{"compound": "B2 AuZn", "space_group": "Pm-3m", "method": "PET-OMAD-S (machine-learned potential)", "cell volume per atom [A^3/atom]": 15.3, "measured": "volume 15.58 Å³/atom (diffraction)"}
{"compound": "39R-silicon carbide", "system": "+2.25% uniaxial strain along [0001]", "method": "CHGNet 0.3.0 (machine-learned potential)", "cell volume per atom [A^3/atom]": 10.6, "measured": "unstrained SiC (P3m1): volume 10.33 Å³/atom (diffraction)"}
{"compound": "WMoSe4", "space_group": "P-6m2", "method": "r2SCAN+D3(BJ)-ATM", "cell volume per atom [A^3/atom]": 20.8}
{"compound": "monoclinic YGaSc2Al2N6", "space_group": "C2, monoclinic", "system": "at 6 GPa", "method": "PET-OMat-S+D3(BJ) (machine-learned potential)", "cell volume per atom [A^3/atom]": 10.3}